| crystal | space group | system | theory | remark | calculated band gap [eV] | observed |
|---|---|---|---|---|---|---|
| hexagonal RbCaCO3F | P-6m2 | - | HSE12 | - | 6.60 | - |
| orthorhombic Pd2Al (001) | Pnma | 7.8 Å film | HSE06 | - | 0.00 | - |
| hexagonal TiMoSi | P-62m | - | HSE06 | - | 0.00 | - |
| monoclinic Ti3VC2N2 | C2/m | - | r2SCAN | - | 0.00 | - |
| LaAg4Al2 | - | (100) film, about 10 Å thick (on the ordered crystal's own axes), with Li for the outermost Ag | HSE06 | - | 0.00 | - |
| LaNi3Zn2 | - | thin (110)-oriented layer, about 12 Å thick (on the ordered crystal's own axes), with Pt for the outermost Ni | HSE12 | - | 0.00 | - |
| monoclinic Pb2Zr3O8 | C2/m | - | HSE06 | - | 4.55 | - |
| double perovskite Ca2FeOsO6 (010) | - | 8.3 Å film | HSE06 | doubtful | 1.10 | bulk Ca2FeOsO6 (P21/c): band gap 1.2 eV |